At the HSE12s level, PdPt3Si2 in C222 (remark: without LO-TO splitting) shows a highest-frequency Γ mode without LO–TO splitting of 386 cm⁻¹.
At the DFT (PBEsol) level, ordered Sr1.5Ca0.5Ga in P4/mmm (remark: without LO-TO splitting) shows a highest-frequency Γ mode without LO–TO splitting of 132 cm⁻¹.
At the DFT (PBEsol) level, ordered SnS0.8Se0.2 in R-3m (remark: without LO-TO splitting) shows a highest-frequency Γ mode without LO–TO splitting of 224 cm⁻¹.
According to DFT (r2SCAN), InB2N3 in P3m1 (remark: without LO-TO splitting) has a highest-frequency Γ mode without LO–TO splitting of 1289 cm⁻¹.
At the PET-OMAD-S (machine-learned potential) level, SrTe in Pm-3m (constrained to the BaTe lattice) (remark: without LO-TO splitting) shows a highest-frequency Γ mode without LO–TO splitting of 42 cm⁻¹.
At the HSEsol level, In2Cd2Zn3S8 in F222 (ε_biax = -1.2% in the (001) plane) (remark: without LO-TO splitting) shows a highest-frequency Γ mode without LO–TO splitting of 347 cm⁻¹.
According to DFT (r2SCAN), Ca2PF in Pmmn (remark: without LO-TO splitting) has a highest-frequency Γ mode without LO–TO splitting of 347 cm⁻¹.
According to DFT (PBEsol), Mn3Nb2Sc in P4/mmm (remark: without LO-TO splitting) has a highest-frequency Γ mode without LO–TO splitting of 270 cm⁻¹.
According to DFT (r2SCAN), GaAlN2 in P-4m2 (at 7.5 GPa) (remark: without LO-TO splitting) has a highest-frequency Γ mode without LO–TO splitting of 821 cm⁻¹.
At the DFT (PBEsol) level, AuKC2 in P42/mmc (ε_biax = -1.2% in the (001) plane) (remark: without LO-TO splitting) shows a highest-frequency Γ mode without LO–TO splitting of 2056 cm⁻¹. In experiments on unstrained AuKC2 (P4/mmm), the highest zone-centre phonon is 1997 cm⁻¹ (powder, Raman).
At the PET-OMat-S (machine-learned potential) level, ordered FeAl0.75Ga0.25Ge in I4mm (remark: without LO-TO splitting) shows a highest-frequency Γ mode without LO–TO splitting of 345 cm⁻¹.
At the DFT (PBEsol) level, CdN6 in C2 (-2.4% [100] uniaxial strain) (remark: without LO-TO splitting) shows a highest-frequency Γ mode without LO–TO splitting of 2173 cm⁻¹.
At the DFT (PBEsol) level, AuRhNb in I4mm (remark: without LO-TO splitting) shows a highest-frequency Γ mode without LO–TO splitting of 204 cm⁻¹.
According to MACE-MPA-0 (machine-learned potential), Ga4P3As in R-3m (on the lattice of In4P3As) (remark: without LO-TO splitting) has a highest-frequency Γ mode without LO–TO splitting of 193 cm⁻¹.
At the DFT (r2SCAN) level, Na2KPO3S in Cm (ε_biax = -0.5% in the (001) plane) (remark: without LO-TO splitting) shows a highest-frequency Γ mode without LO–TO splitting of 1056 cm⁻¹.
At the DFT (LDA) level, gamma-GaSe in R3m (remark: without LO-TO splitting) shows a highest-frequency Γ mode without LO–TO splitting of 316 cm⁻¹. When it is measured, the highest zone-centre phonon is 307.4 cm⁻¹ (γ, single crystal, 298 K, A1 mode, Raman scattering).
According to hybrid DFT (HSE06), cubic ZrMnF6 in Fm-3m (remark: without LO-TO splitting) has a highest-frequency Γ mode without LO–TO splitting of 643 cm⁻¹.
According to r2SCAN+D3(BJ), NiPtTe4 in P2/m (remark: without LO-TO splitting) has a highest-frequency Γ mode without LO–TO splitting of 216 cm⁻¹.
At the DFT (r2SCAN) level, Zn3BeTe4 in I-42m (ε_biax = +2% in the (001) plane) (remark: without LO-TO splitting) shows a highest-frequency Γ mode without LO–TO splitting of 412 cm⁻¹.
According to DFT (r2SCAN), AlY2Si2 in Immm ((001)-plane biaxial strain: +1%, cell clamped out of plane) (remark: without LO-TO splitting) has a highest-frequency Γ mode without LO–TO splitting of 351 cm⁻¹.
According to hybrid DFT (HSE06), SnSr2BaN in P4/mmm (remark: without LO-TO splitting) has a highest-frequency Γ mode without LO–TO splitting of 202 cm⁻¹.
At the DFT (PBEsol) level, Al3In4Sb3As4 in R3m (remark: without LO-TO splitting) shows a highest-frequency Γ mode without LO–TO splitting of 346 cm⁻¹.
According to HISS, AuCuCa2O4 in P4/mmm (remark: without LO-TO splitting) has a highest-frequency Γ mode without LO–TO splitting of 853 cm⁻¹.
At the PET-OMat-S (machine-learned potential) level, RuZr5 in Cmmm (remark: without LO-TO splitting) shows a highest-frequency Γ mode without LO–TO splitting of 196 cm⁻¹.
At the SevenNet-l3i5 (machine-learned potential) level, ZnPdSb2 in P-3m1 (remark: without LO-TO splitting) shows a highest-frequency Γ mode without LO–TO splitting of 172 cm⁻¹.
According to SevenNet-0 (machine-learned potential), Pd3Hf5 in P4/mmm (constrained to the Hf5Ni3 lattice) (remark: without LO-TO splitting) has a highest-frequency Γ mode without LO–TO splitting of 157 cm⁻¹.
According to DFT (r2SCAN), CdCu2SiO4 in C2/m (constrained to the Cu2ZnSiO4 lattice) (remark: without LO-TO splitting) has a highest-frequency Γ mode without LO–TO splitting of 836 cm⁻¹.
According to DFT (PBEsol), Ag5Eu in F-43m (remark: without LO-TO splitting) has a highest-frequency Γ mode without LO–TO splitting of 246 cm⁻¹.
According to DFT (PBEsol), ordered SrTe0.25Se0.75 in Pmmm (remark: without LO-TO splitting) has a highest-frequency Γ mode without LO–TO splitting of 168 cm⁻¹.
According to SevenNet-0 (machine-learned potential), ordered Sn0.5Ge0.3Si0.2 in R3m (remark: without LO-TO splitting) has a highest-frequency Γ mode without LO–TO splitting of 319 cm⁻¹.
At the DFT (r2SCAN) level, ScVO4 in P2/c (at 12 GPa) (remark: without LO-TO splitting) shows a highest-frequency Γ mode without LO–TO splitting of 901 cm⁻¹. Measurements on ScVO4 (I41/a) at ambient pressure find a highest zone-centre phonon of 826.1 cm⁻¹ (powder, Raman).
According to PET-OMat-S (machine-learned potential), VTaN2 in P-6 (remark: without LO-TO splitting) has a highest-frequency Γ mode without LO–TO splitting of 713 cm⁻¹.